| Formula | Symmetry | System | Functional | Remark | Result | measured |
|---|---|---|---|---|---|---|
| hexagonal MnWP2Br2 | P-6m2 | on the lattice of WMoP2Br2 | rev-vdW-DF2 | - | density of states within about 0.2 eV of the Fermi energy 0.870 states/eV per atom; electron spin polarization in an energy window around EF -3.81 %; largest local magnetic moment (spin contribution) 4.034 μ_B | - |
| monoclinic SnSi5Ge6 | C2 | +3% uniaxial strain along [010], other dimensions held | PBE | - | strain energy 7.539 meV/atom; σ (uniaxial, tension positive) 3.415 GPa | - |
| tetragonal RbN2 | I4/mmm | -0.75% biaxial strain in the (100) plane | r2SCAN | - | density of states within about 0.2 eV of the Fermi energy 0.648 states/eV per atom; mean magnitude of the group velocity on the Fermi surface 3.371 10⁵ m/s; strain energy 0.399 meV/atom; average in-plane normal stress (+ tensile, − compressive) -0.345 GPa | - |
| chalcopyrite copper indium sulfide | - | +1.5% uniaxial strain along [110] | PBEsol | - | calculated band gap 0.00 eV | unstrained CuInS2 (chalcopyrite, I-42d): band gap 1.54 eV |
| monoclinic Ti3CN2 | P21/m | -3% biaxial strain in the (001) plane | PBE | - | cell volume per atom 9.4 Å^3/atom | - |
| rhombohedral BeK4PAs | R3m | +1.12% shear strain between [1-100] and [0001] | RPBE+D3 | - | electron effective mass 0.30 m_e | - |
| grattarolaite (Fe3PO7) | R3m | -2.25% biaxial strain in the (0001) plane | PBE | not the ground state | largest local magnetic moment (spin contribution) 3.956 μ_B | unstrained Fe3PO7 (rhombohedral, R3m): ordered moment 4.14 μB (for Fe, neutron powder diffraction) |
| Bi3SbSe3Te3 | - | ultrathin sheet | PBE | - | E_vac − E_VBM 5.37 eV | - |
| B2 cobalt aluminide | - | at 15 GPa | SevenNet-0 (machine-learned potential) | - | cell volume per atom 10.9 Å^3/atom | - |
| orthorhombic Al3InB4N8 | Pmm2 | - | HSE06@PBE | - | calculated Eg^dir 1.748 eV | - |
| TiNbRu4Al2 | Pmm2 | - | PET-OMat-S (machine-learned potential) | without LO-TO splitting | ω_max(Γ) 354 cm-1 | - |
| GeSiC2 | P-6m2 | +1% uniaxial strain along [0001], other dimensions held | PBE+D3(BJ) | without LO-TO splitting | ω_max(Γ) 920 cm-1 | - |
| trigonal Cu3CdMg2O6 | P3m1 | - | PET-OMat-S (machine-learned potential) | - | cell volume per atom 10.3 Å^3/atom | - |
| monoclinic NiPtGeSi | Pm | +2% biaxial strain in the (100) plane | PBEsol | - | cell parameter a 5.328 Å; unit-cell parameter b 3.564 Å; c 6.031 Å; volumetric mass density 10.28 g/cm3; nearest-neighbor distance averaged over all atoms 2.366 Å; minimum first-shell distance around Ge 2.392 Å | - |
| orthorhombic Ti2NbSi6 | C222 | +1.5% uniaxial strain along [010] | PW91 | - | density of states within about 0.2 eV of the Fermi energy 0.316 states/eV per atom | - |
| hexagonal ZnCo | P-6m2 | +2.25% biaxial strain in the (0001) plane, other dimensions held | CHGNet 0.3.0 (machine-learned potential) | without LO-TO splitting | ω_max(Γ) 240 cm-1 | - |
| Ga2TeSe | P3m1 | - | PBE+D3(BJ) | - | electron effective mass 0.08 m_e | - |
| orthorhombic VTiSi4 | F222 | -3.6% biaxial strain in the (100) plane, other dimensions held | PBE | - | density of states within about 0.2 eV of the Fermi energy 0.283 states/eV per atom; strain energy 50.36 meV/atom; average in-plane normal stress (+ tensile, − compressive) -18.11 GPa | - |
| trigonal MoW2 | P-3m1 | +0.75% biaxial strain in the (0001) plane | PBE | - | density of states within about 0.2 eV of the Fermi energy 0.500 states/eV per atom; mean magnitude of the group velocity on the Fermi surface 7.759 10⁵ m/s | - |
| hexagonal lithium bromide (LiBr) | P63/mmc | -3% biaxial strain in the (10-10) plane | GW (G₀W₀@PBE) | - | calculated band gap 7.13 eV | unstrained LiBr (Fm-3m): band gap 7.9 eV |
| orthorhombic AlGa2P3 | Imm2 | - | LDA | - | calculated Eg^dir 1.766 eV | - |
| tetragonal Cd2SeS | P-4m2 | - | PBE | - | cell volume per atom 27.9 Å^3/atom | - |
| monoclinic ZrSnGe2Si2N8 | Pm | +3% biaxial strain in the (010) plane | PBE | - | largest Sn–ligand distance in the first coordination shell 2.089 Å; lattice strain perpendicular to the (010) planes -1.261 % | - |
| monoclinic GeSSe | P21/m | - | r2SCAN+rVV10 | doubtful: it includes the strain energy of another functional's geometry | heat of formation -0.25 eV/atom | - |
| orthorhombic TiZr3O8 | C222 | - | rigid-ion Morse (force field) | - | cell volume per atom 13.6 Å^3/atom | - |
| PbGe | P3m1 | on the lattice of SnGe | PBEsol | - | density of states within about 0.2 eV of the Fermi energy 0.303 states/eV per atom | - |
| BaHfTi2O7 | Imma | at 4 GPa | r2SCAN | - | largest Ti–ligand distance in the first coordination shell 2.031 Å; volume strain εV -2.147 % | - |
| orthorhombic Co7Mn | Cmm2 | +1% uniaxial strain along [100] | MEAM (force field) | - | strain energy 0.741 meV/atom; σ (uniaxial, tension positive) 2.116 GPa | - |
| rhombohedral Cr2BiInO6 | R3 | - | PBE | - | volumetric mass density 7.103 g/cm3; nearest-neighbor distance averaged over all atoms 2.060 Å; cell parameter a 5.477 Å; c 14.14 Å; avg. NN distance at the In site (6 neighbors) 2.195 Å | - |
| monoclinic Sc4O3S3 | P2/m | at 4 GPa | r2SCAN | - | cell volume per atom 15.1 Å^3/atom | - |
| rhombohedral GaIn3SbP3 | R3m | -1% biaxial strain in the (0001) plane | PET-OMAD-S (machine-learned potential) | - | minimum optical phonon frequency ω_min at the Γ point (imaginary modes negative) 48.16 cm-1 | - |
| YScGaN3 | P3m1 | -1.5% biaxial strain in the (0001) plane | PBE | - | cell parameter a 3.219 Å; c 7.834 Å; volumetric mass density 5.802 g/cm3; nearest-neighbor distance averaged over all atoms 2.246 Å; minimum first-shell distance around Sc 2.235 Å; largest Sc–ligand distance in the first coordination shell 2.283 Å | - |